Calculated properties

We ran r2SCAN on Au2As2P in C2/m and found that its density is 8.809 g/cm³, its mean distance to the nearest neighbour is 2.360 Å, its lattice constant a is 6.110 Å, its lattice constant b is 15.21 Å, its lattice constant c is 4.916 Å and its β of the conventional cell is 108.5 °. When Pd6SiGe2 in No. 174 is calculated with PBEsol, the density is 10.34 g/cm³, the mean distance to the nearest neighbour is 2.478 Å, the lattice constant a is 6.605 Å, the lattice constant c is 3.452 Å, the mean distance from Si to its 9 nearest neighbours is 2.523 Å and the mean distance from Ge to its 9 nearest neighbours is 2.591 Å. When Mo4Cu4NaK3N8 in No. 119 is calculated with PBE, the density is 4.475 g/cm³, the mean distance to the nearest neighbour is 2.155 Å, the lattice constant a is 7.299 Å, the lattice constant c is 12.40 Å, the mean distance from K to its 6 nearest neighbours is 2.972 Å and the mean distance from Na to its 6 nearest neighbours is 2.785 Å. We ran PBE on lithium orthothiogermanate in No. 63 and found that its density is 2.220 g/cm³, its mean distance to the nearest neighbour is 2.317 Å, its lattice constant a is 9.622 Å, its lattice constant b is 9.157 Å, its lattice constant c is 7.764 Å and its mean distance from S to its 5 nearest neighbours is 2.428 Å. When Li4GeS4 (orthorhombic, Pnma) is measured, the density is 2.255 g/cm³ (calculated from X-ray cell). When ordered Na0.25Li0.75Cl in No. 221 is calculated with PBEsol, the density is 2.145 g/cm³, the mean distance to the nearest neighbour is 2.619 Å, the lattice constant a is 5.238 Å, the mean distance from Li to its 6 nearest neighbours is 2.619 Å and the mean distance from Na to its 6 nearest neighbours is 2.619 Å. When In6PNAs2Sb2 in No. 1 is calculated with PBE, the density is 5.519 g/cm³, the mean distance to the nearest neighbour is 2.481 Å, the lattice constant a is 7.437 Å, the lattice constant b is 7.446 Å, the lattice constant c is 7.477 Å and the mean distance from P to its 4 nearest neighbours is 2.610 Å. When SnGeSi2O8 in No. 1 is calculated with PBEsol, the density is 3.407 g/cm³, the mean distance to the nearest neighbour is 1.694 Å, the lattice constant b is 5.017 Å, the lattice constant c is 7.298 Å and the mean distance from Sn to its 4 nearest neighbours is 1.948 Å. We ran PBEsol on V2AsP in Amm2 and found that its density is 6.217 g/cm³, its mean distance to the nearest neighbour is 2.397 Å, its lattice constant a is 6.373 Å, its lattice constant b is 9.489 Å, its lattice constant c is 5.506 Å and its mean distance from P to its 6 nearest neighbours is 2.394 Å. We ran PBE on Ni5Fe3B4 in No. 6 and found that its density is 7.819 g/cm³, its mean distance to the nearest neighbour is 2.114 Å, its lattice constant a is 5.005 Å, its lattice constant b is 4.251 Å, its lattice constant c is 5.033 Å and its β of the conventional cell is 90.45 °. When Al2Ga2ScLu3O12 in No. 146 is calculated with PBE, the density is 7.240 g/cm³, the mean distance to the nearest neighbour is 1.976 Å, the lattice constant a is 5.284 Å, the lattice constant c is 27.18 Å and the mean distance from Sc to its 6 nearest neighbours is 2.155 Å. When AgRbCsSbCl6 in No. 216 is calculated with PBEsol, the density is 3.752 g/cm³, the mean distance to the nearest neighbour is 2.852 Å, the lattice constant a is 10.54 Å, the mean distance from Cs to its 12 nearest neighbours is 3.725 Å and the mean distance from Rb to its 12 nearest neighbours is 3.725 Å. We ran PBE on InCd2SbS4Br2 in No. 8 and found that its density is 4.458 g/cm³, its mean distance to the nearest neighbour is 2.609 Å, its lattice constant a is 14.97 Å, its lattice constant b is 3.946 Å, its lattice constant c is 9.858 Å and its β of the conventional cell is 106.6 °. When ordered Al0.5Ga1.5O3 in No. 146 is calculated with PBE, the density is 5.656 g/cm³, the mean distance to the nearest neighbour is 1.927 Å, the lattice constant a is 5.001 Å, the lattice constant c is 13.51 Å and the mean distance from Ga to its 6 nearest neighbours is 2.030 Å. We ran PBE on Hf2Ge3SiN8 in No. 6 and found that its density is 6.161 g/cm³, its mean distance to the nearest neighbour is 1.853 Å, its lattice constant a is 8.256 Å, its lattice constant b is 3.183 Å, its lattice constant c is 8.276 Å and its β of the conventional cell is 117.6 °. We ran PBEsol on NiCo3YB in No. 191 and found that its density is 7.912 g/cm³, its mean distance to the nearest neighbour is 2.223 Å, its lattice constant a is 4.874 Å, its lattice constant c is 6.838 Å, its mean distance from Ni to its 2 nearest neighbours is 2.411 Å and its mean distance from Co to its 2 nearest neighbours is 2.029 Å. When Cs3V2CrF12 in Amm2 is calculated with PBEsol, the density is 4.188 g/cm³, the mean distance to the nearest neighbour is 2.097 Å, the lattice constant a is 3.897 Å, the lattice constant b is 16.60 Å, the lattice constant c is 9.569 Å and the mean distance from V to its 6 nearest neighbours is 1.923 Å. When Rh2CdO4 in No. 227 is calculated with PBEsol, the density is 7.533 g/cm³, the mean distance to the nearest neighbour is 2.061 Å, the lattice constant a is 8.768 Å and the mean distance from Cd to its 4 nearest neighbours is 2.184 Å. Experiment gives it a = 8.722 Å (powder, experimental value quoted from earlier work). When ordered Zn0.5Cd0.5Se in No. 115 is calculated with PBE+D3(BJ), the density is 6.048 g/cm³, the mean distance to the nearest neighbour is 2.636 Å, the mean distance from Zn to its 4 nearest neighbours is 2.636 Å and the mean distance from Cd to its 4 nearest neighbours is 2.636 Å. We ran PBEsol on Hg5CdS6 in No. 157 and found that its density is 7.133 g/cm³, its mean distance to the nearest neighbour is 2.538 Å, its lattice constant a is 7.201 Å, its lattice constant c is 6.780 Å, its mean distance from Cd to its 4 nearest neighbours is 2.531 Å and its mean distance from Hg to its 4 nearest neighbours is 2.548 Å. When Mg2ZnSi2GeP6 in Cm is calculated with r2SCAN, the density is 2.839 g/cm³, the mean distance to the nearest neighbour is 2.276 Å, the lattice constant a is 6.685 Å, the lattice constant b is 11.59 Å, the lattice constant c is 6.473 Å and the β of the conventional cell is 90.13 °. When ordered Cd0.25Hg0.75Te in No. 215 is calculated with PBEsol, the density is 7.363 g/cm³, the mean distance to the nearest neighbour is 2.818 Å, the lattice constant a is 6.512 Å, the mean distance from Cd to its 4 nearest neighbours is 2.815 Å and the mean distance from Hg to its 4 nearest neighbours is 2.821 Å. We ran PBEsol on MoMgPbSrO6 in No. 82 and found that its density is 6.888 g/cm³, its mean distance to the nearest neighbour is 2.067 Å, its lattice constant a is 5.553 Å, its lattice constant c is 7.989 Å, its mean distance from Sr to its 12 nearest neighbours is 2.800 Å and its mean distance from Pb to its 12 nearest neighbours is 2.800 Å. When hafnium germanate in No. 13 is calculated with PBEsol, the density is 7.205 g/cm³, the mean distance to the nearest neighbour is 1.913 Å, the lattice constant a is 5.412 Å, the lattice constant b is 5.432 Å, the lattice constant c is 5.621 Å and the β of the conventional cell is 118.5 °. When Li4Ga4Al2SnGe in Cm is calculated with PBEsol, the density is 4.151 g/cm³, the mean distance to the nearest neighbour is 2.637 Å, the lattice constant a is 15.62 Å, the lattice constant b is 4.296 Å, the lattice constant c is 7.466 Å and the β of the conventional cell is 118.2 °. We ran PBE on Al2Ru3W3Si in No. 174 and found that its density is 11.64 g/cm³, its mean distance to the nearest neighbour is 2.469 Å, its lattice constant a is 6.183 Å, its lattice constant c is 4.038 Å, its mean distance from Si to its 3 nearest neighbours is 2.313 Å and its mean distance from Al to its 3 nearest neighbours is 2.467 Å. We ran PBEsol on La4Li4SiGe5 in No. 8 and found that its density is 5.549 g/cm³, its mean distance to the nearest neighbour is 2.716 Å, its lattice constant a is 18.79 Å, its lattice constant b is 4.491 Å, its lattice constant c is 6.914 Å and its β of the conventional cell is 90.01 °. We ran PBE on Al8AgCuNi2Pt4 in No. 44 and found that its density is 9.433 g/cm³, its mean distance to the nearest neighbour is 2.584 Å, its lattice constant a is 6.056 Å, its lattice constant b is 6.140 Å, its lattice constant c is 12.17 Å and its mean distance from Cu to its 14 nearest neighbours is 2.832 Å. When LHO pyrochlore is calculated with r2SCAN, the density is 7.998 g/cm³, the mean distance to the nearest neighbour is 2.149 Å, the lattice constant a is 10.74 Å and the mean distance from Hf to its 6 nearest neighbours is 2.082 Å. Measurements on La2Hf2O7 (Fd-3m) find a density of 7.84 g/cm³ (pyrochlore) and a = 10.77 Å (pyrochlore). When GaAlTi2O6 in No. 146 is calculated with PBEsol, the density is 4.891 g/cm³, the mean distance to the nearest neighbour is 1.917 Å, the lattice constant a is 5.015 Å, the lattice constant c is 13.49 Å, the mean distance from Al to its 6 nearest neighbours is 1.931 Å and the mean distance from Ga to its 6 nearest neighbours is 2.031 Å. We ran PBEsol on AuAgK4As2 in No. 12 and found that its density is 4.403 g/cm³, its mean distance to the nearest neighbour is 2.935 Å, its lattice constant a is 7.709 Å, its lattice constant b is 9.929 Å, its lattice constant c is 6.022 Å and its β of the conventional cell is 90.46 °. When HfSnSiGeO8 in Cm is calculated with PBE, the density is 6.075 g/cm³, the mean distance to the nearest neighbour is 1.880 Å, the lattice constant a is 10.53 Å, the lattice constant b is 3.856 Å, the lattice constant c is 7.585 Å and the β of the conventional cell is 111.1 °. We ran PBEsol on ordered Sc0.5Ga0.5N in No. 10 and found that its density is 5.733 g/cm³, its mean distance to the nearest neighbour is 2.138 Å, its lattice constant a is 5.301 Å, its lattice constant b is 3.090 Å, its lattice constant c is 7.570 Å and its β of the conventional cell is 91.19 °.